First-principles data

- Ce1 Rb1 S2 [R-3m], under uniaxial strain of +2.4% in the [1-100] direction, other dimensions fixed: DFT-HSE06 largest spin moment on one atom 0.985 μB, energy relative to the unstrained cell 3.827 meV/atom, uniaxial stress, positive in tension 1.875 GPa
- Ca1 Cd2 Sb2 [C2/m]: PET-OMAD-S (machine-learned potential) volume 27.8 Å³ per atom; vs experiment: Ca1 Cd2 Sb2 (P-3m1): volume 28.44 Å³/atom (diffraction)
- Au1 Y2 Zn1 [P4/mmm]: DFT-HSE06 theoretical band gap 0.00 eV
- C2 Nb1 Ta1 Ti2 [P3m1], constrained to the TaNbMo$_2$C$_2$ lattice: r2SCAN-L density of states within about 0.2 eV of the Fermi level 0.934 states/eV per atom
- Ca2Pd [I4/mmm]: HISS (remark: doubtful) density of states within about 0.2 eV of the Fermi level 0.428 states/eV per atom
- Cd1 I6 Pb2 [P-31m], ε$_{biax}$ = -0.75% in the (0001) plane: DD-RSH-CAM theoretical smallest direct gap 3.826 eV
- Ca1 I1 N1 Sr1 [P-6m2]: DFT-HSE06 theoretical band gap 3.03 eV
- Cd1 Li2 S3 Si1 Te1 [Cm]: DFT (LDA) theoretical band gap 1.44 eV
- TiTaNbIr [F-43m]: WC formation energy -0.49 eV per atom
- In2 Se1 [C2/m], constrained to the In$_2$Te lattice: DFT-PBEsol mean distance to the nearest neighbour 2.858 Å, mean distance from the Se site to its 5 nearest neighbours 2.936 Å
- As4 Ga3 In4 P3 [R3m]: DFT-r2SCAN (remark: without LO-TO splitting) highest zone-center phonon 361 cm⁻¹
- Al1 Ru2 Sc2 [Immm]: DFT-HSE06 lowest optical phonon at the zone centre (negative if imaginary) 117.3 cm⁻¹
- Sr4Zn [I4/mmm]: MS-PBEl density of states within about 0.2 eV of the Fermi level 0.922 states/eV per atom
- Al1 As1 O4 [P2/c]: DFT-HSE06 electron effective mass 0.38 electron masses
- Co6 Ga3 Nb1 Ta2 [Immm]: DFT (LDA) (remark: doubtful: it includes the strain energy of another functional's geometry) formation energy -0.38 eV per atom
- MnRe2FeB4 [Pm]: AM05 magnetic moment 0.44 μB per atom